{"formula": "Mn(SeO₃)₂ (manganese(IV) selenite)", "sg": "P2₁/c, #14", "xc": "r2SCAN+U", "pressure dependence ∂ν_i/∂P of the highest-frequency vibration [cm-1/GPa]": 0.2, "Grüneisen constant of the highest-frequency vibration": 0.01, "lowest mode gamma of vibrations at 50 cm-1 or higher": -0.3, "modulus of volume elasticity [GPa]": 36}
{"formula": "La₅Ge₂C₂", "sg": "Pbam, #55", "xc": "r2SCAN", "pressure dependence ∂ν_i/∂P of the highest-frequency vibration [cm-1/GPa]": 2.3, "Grüneisen constant of the highest-frequency vibration": 0.11, "lowest mode gamma of vibrations at 50 cm-1 or higher": -1.5, "modulus of volume elasticity [GPa]": 57}
{"formula": "LaCo₂Ge₂", "sg": "I4/mmm, #139", "xc": "r2SCAN", "pressure dependence ∂ν_i/∂P of the highest-frequency vibration [cm-1/GPa]": 3.9, "Grüneisen constant of the highest-frequency vibration": 1.50, "lowest mode gamma of vibrations at 50 cm-1 or higher": 1.3, "modulus of volume elasticity [GPa]": 104}
{"formula": "dolomite calcium magnesium carbonate", "xc": "r2SCAN", "pressure dependence ∂ν_i/∂P of the highest-frequency vibration [cm-1/GPa]": 5.4, "Grüneisen constant of the highest-frequency vibration": 0.35, "lowest mode gamma of vibrations at 50 cm-1 or higher": -1.1, "modulus of volume elasticity [GPa]": 95, "experimental value": "bulk modulus = 94.1 GPa (dolomite, single crystal, high-pressure single-crystal X-ray diffraction)"}
{"formula": "boron oxide-I", "xc": "r2SCAN", "pressure dependence ∂ν_i/∂P of the highest-frequency vibration [cm-1/GPa]": -0.6, "Grüneisen constant of the highest-frequency vibration": -0.02, "lowest mode gamma of vibrations at 50 cm-1 or higher": -0.53, "modulus of volume elasticity [GPa]": 43, "experimental value": "B2O3 (amorphous, glass): bulk modulus = 14.2 GPa (ultrasonic)"}
{"formula": "LaAuGe", "sg": "P6₃mc, #186", "xc": "r2SCAN", "pressure dependence ∂ν_i/∂P of the highest-frequency vibration [cm-1/GPa]": 3.2, "Grüneisen constant of the highest-frequency vibration": 1.44, "lowest mode gamma of vibrations at 50 cm-1 or higher": 1.44, "modulus of volume elasticity [GPa]": 82}
{"formula": "beta-gold monoselenide", "sg": "C2/m, #12", "xc": "r2SCAN+rVV10", "pressure dependence ∂ν_i/∂P of the highest-frequency vibration [cm-1/GPa]": -0.8, "Grüneisen constant of the highest-frequency vibration": -0.09, "lowest mode gamma of vibrations at 50 cm-1 or higher": -0.8, "modulus of volume elasticity [GPa]": 26}
{"formula": "Lu₄Zr₃O₁₂", "sg": "P-1, #2", "xc": "r2SCAN", "pressure dependence ∂ν_i/∂P of the highest-frequency vibration [cm-1/GPa]": 4.0, "Grüneisen constant of the highest-frequency vibration": 0.97, "lowest mode gamma of vibrations at 50 cm-1 or higher": -0.6, "modulus of volume elasticity [GPa]": 174}
{"formula": "D03 triiron aluminide", "xc": "r2SCAN", "pressure dependence ∂ν_i/∂P of the highest-frequency vibration [cm-1/GPa]": 3.3, "Grüneisen constant of the highest-frequency vibration": 1.40, "lowest mode gamma of vibrations at 50 cm-1 or higher": 1.4, "modulus of volume elasticity [GPa]": 150, "experimental value": "bulk modulus = 147 GPa (sound velocities)"}
{"formula": "MnPS₃ (manganese phosphorus trisulfide)", "sg": "C2/m, #12", "xc": "r2SCAN+rVV10", "pressure dependence ∂ν_i/∂P of the highest-frequency vibration [cm-1/GPa]": 4.9, "Grüneisen constant of the highest-frequency vibration": 0.23, "lowest mode gamma of vibrations at 50 cm-1 or higher": 0.05, "modulus of volume elasticity [GPa]": 27}
{"formula": "RbHoO₂", "sg": "R-3m, #166", "xc": "r2SCAN", "pressure dependence ∂ν_i/∂P of the highest-frequency vibration [cm-1/GPa]": 5.2, "Grüneisen constant of the highest-frequency vibration": 0.96, "lowest mode gamma of vibrations at 50 cm-1 or higher": 0.92, "modulus of volume elasticity [GPa]": 90}
{"formula": "Be2SnGeP4", "sg": "I-4", "xc": "r2SCAN", "pressure dependence ∂ν_i/∂P of the highest-frequency vibration [cm-1/GPa]": 12.6, "Grüneisen constant of the highest-frequency vibration": 1.78, "lowest mode gamma of vibrations at 50 cm-1 or higher": -0.5, "modulus of volume elasticity [GPa]": 84}